Formula  Space group  System  Functional  Volume [Å³ per atom]  observed
Ge1 I3 Na1  Pm-3m, no. 221  -  PBEsol  38.1  -
Co1 Mn1 Ni6  Pmm2, no. 25  -  PBEsol  10.6  -
hexagonal manganese antimonide  -  spins antiparallel between neighbouring (0001) planes  PBE  20.0  MnSb (P63/mmc): volume 21.42 Å³/atom (diffraction)
C1 N3 Nb4  Pmm2, no. 25  -  PBE  10.8  -
C1 O4 Ti1  R-3m, no. 166  at p = 8 GPa  PBE  15.2  -
fluorite-type barium chloride  -  -  PET-MAD-S 1.6+D3(BJ) (machine-learned potential)  32.4  volume 32.95 Å³/atom (diffraction)
niobium diphosphide  C2/m, no. 12  -  PBE  16.2  -
rock-salt titanium carbide  -  (111) in-plane biaxial strain of +1%  PBE  10.3  unstrained TiC (Fm-3m): volume 10.13 Å³/atom (diffraction)
Ba2 Hf1 O6 Ru1  Fm-3m, no. 225  uniaxial strain ∥ [001]: +0.75%  PBEsol  13.4  -
Ga2AlNAs2  P3m1  -  r²SCAN+D3(BJ)  18.1  -
K6 Nb1 S16 Ta1  C2, no. 5  -  PBE  27.5  -
Au1 Se2 Tl1  I-4m2, no. 119  -  PBEsol  24.4  -
c-boron nitride  -  (001) in-plane biaxial strain of -1%  MACE-MPA-0 (machine-learned potential)  5.9  unstrained BN (F-43m): volume 5.91 Å³/atom (diffraction)
C8 Ge1 Si7  P3m1, no. 156  -  GFN1-xTB (tight binding)  11.4  -
HgO  F-43m  -  PBE+D4  18.4  HgO (Imm2): volume 16.13 Å³/atom (diffraction)
europium telluride  Fm-3m, no. 225  -  PET-OMat-S (machine-learned potential)  35.2  volume 35.68 Å³/atom (diffraction)